{"compound": "ZnCd2SeTe2 (010)", "space_group": "No. 8", "system": "slab thickness = 8.8 Å", "method": "GLLB-SC", "calculated smallest direct gap [eV]": 2.611}
{"compound": "KCuCl2 (potassium copper chloride)", "space_group": "No. 166", "system": "(11-20) facet, slab thickness = 9.7 Å", "method": "HSE", "calculated smallest direct gap [eV]": 4.807}
{"compound": "SrTa2O6", "space_group": "C2/m", "system": "(010) surface, 5.8 Å film", "method": "HSE", "calculated smallest direct gap [eV]": 5.617, "lab value": "bulk SrTa2O6 (orthorhombic, Pnma): band gap 4.4 eV"}
{"compound": "Sn4Ge4Se5Te3", "space_group": "No. 6", "method": "HSE", "calculated smallest direct gap [eV]": 1.027}
{"compound": "BeCd3S4", "space_group": "I-42m", "method": "LDA", "calculated smallest direct gap [eV]": 1.449}
{"compound": "Cd4HgSe2Te3", "space_group": "R3m", "system": "(010) surface, 4.5 Å film", "method": "HSE", "calculated smallest direct gap [eV]": 2.546}
{"compound": "AlSb", "space_group": "P42/mnm", "system": "(110) surface, 13.3 Å film", "method": "LDA", "calculated smallest direct gap [eV]": 0.654, "lab value": "bulk AlSb (F-43m): smallest direct gap 2.22 eV (300 K, optical)"}
{"compound": "CaV2O6", "space_group": "C2/c", "system": "(001) surface, 11.1 Å film", "method": "HSE", "calculated smallest direct gap [eV]": 4.265}
{"compound": "Cd3Hg2Se2Te3", "space_group": "Cm", "system": "(010) surface, 4.5 Å film", "method": "HSE", "calculated smallest direct gap [eV]": 2.324}
{"compound": "RaCd2P2 (radium cadmium phosphide)", "space_group": "No. 164", "system": "(11-20) facet, slab thickness = 6.6 Å", "method": "N12-SX", "calculated smallest direct gap [eV]": 1.090}
{"compound": "Cu2InAlS4 (copper indium aluminum sulfide)", "space_group": "No. 121", "system": "(100) facet, slab thickness = 5.4 Å", "method": "WC", "calculated smallest direct gap [eV]": 1.380}
{"compound": "SrZrO3 (strontium zirconium oxide)", "space_group": "No. 15", "method": "HSE", "calculated smallest direct gap [eV]": 5.828}
{"compound": "HgGa2Se2 (mercury gallium selenide)", "space_group": "No. 12", "method": "GGA-PBEsol", "calculated smallest direct gap [eV]": 1.013}
{"compound": "In3Ga2As3Sb2", "space_group": "Imm2", "system": "(100) surface, 8.6 Å film", "method": "HSE", "calculated smallest direct gap [eV]": 1.237}
{"compound": "Rb2CaSn2Se4", "space_group": "C2/m", "method": "HSE", "calculated smallest direct gap [eV]": 1.284}
{"compound": "Ga4InNAs4 (010)", "space_group": "No. 8", "system": "slab thickness = 7.8 Å", "method": "HISS+SOC", "calculated smallest direct gap [eV]": 2.061}
{"compound": "RbKCaH4 (rubidium potassium calcium hydride)", "space_group": "No. 107", "system": "(100) facet, slab thickness = 4.4 Å", "method": "LDA", "calculated smallest direct gap [eV]": 3.229}
{"compound": "double perovskite CdBa2TeO6 (110)", "system": "slab thickness = 8.8 Å", "method": "HISS+SOC", "calculated smallest direct gap [eV]": 3.294, "lab value": "bulk CdBa2TeO6 (I4/m): band gap 3.3 eV (powder, diffuse reflectance)"}
{"compound": "InAlTe3 (indium aluminum telluride)", "space_group": "No. 14", "system": "(001) facet, slab thickness = 11.1 Å", "method": "HSE", "calculated smallest direct gap [eV]": 1.630}
{"compound": "Pb4SnS5", "space_group": "R-3m", "system": "(11-20) surface, 4.2 Å film", "method": "HSE", "calculated smallest direct gap [eV]": 2.184}
{"compound": "Zn2Cs2STe2 (110)", "space_group": "No. 12", "system": "slab thickness = 8.2 Å", "method": "PBEsol+D3(BJ)", "calculated smallest direct gap [eV]": 2.151}
{"compound": "NaIBr3 (001)", "space_group": "No. 2", "system": "slab thickness = 16.1 Å", "method": "HSE", "calculated smallest direct gap [eV]": 2.708}
{"compound": "MgTe (magnesium telluride)", "space_group": "No. 166", "system": "free-standing 2D crystal, 1 ML", "method": "r2SCAN+D3(BJ)", "calculated smallest direct gap [eV]": 3.705, "lab value": "bulk MgTe (F-43m): band gap 3.5 eV (quoted in the Experimental column of Table 1)"}
{"compound": "ZnYAsO (11-20)", "space_group": "No. 166", "system": "slab thickness = 3.9 Å", "method": "HISS", "calculated smallest direct gap [eV]": 2.658, "lab value": "bulk ZnYAsO (P4/nmm): band gap 1.9 eV (optical)"}
{"compound": "SrO (strontium oxide)", "space_group": "No. 194", "system": "(10-11) facet, slab thickness = 14.9 Å", "method": "rMS-RPBEl", "calculated smallest direct gap [eV]": 2.344, "lab value": "bulk SrO (NaCl structure, Fm-3m): smallest direct gap 5.79 eV (2 K, at X)"}
{"compound": "IrPTe (001)", "space_group": "No. 198", "system": "slab thickness = 9.0 Å", "method": "HSE", "calculated smallest direct gap [eV]": 0.809}
{"compound": "ordered Sn0.5Ge0.5 (001)", "space_group": "No. 4", "system": "H-passivated thin film, t = 15.1 Å", "method": "LDA", "calculated smallest direct gap [eV]": 0.761}
{"compound": "Ag2NaAsO4 (100)", "space_group": "No. 121", "system": "slab thickness = 12.3 Å", "method": "r²SCAN", "calculated smallest direct gap [eV]": 0.907}
{"compound": "InCdPSe (11-20)", "space_group": "No. 160", "system": "slab thickness = 8.4 Å", "method": "r²SCAN", "calculated smallest direct gap [eV]": 1.708}
{"compound": "Sn2Pb3SeTe4 (010)", "space_group": "No. 44", "system": "slab thickness = 12.6 Å", "method": "LDA", "calculated smallest direct gap [eV]": 0.749}
{"compound": "ordered Cd0.75Zn0.25S (11-20)", "space_group": "No. 160", "system": "slab thickness = 4.0 Å", "method": "HSE", "calculated smallest direct gap [eV]": 3.224}
{"compound": "LiInSi2O6", "space_group": "C2/c", "system": "(001) surface, 7.6 Å film", "method": "r²SCAN", "calculated smallest direct gap [eV]": 2.228}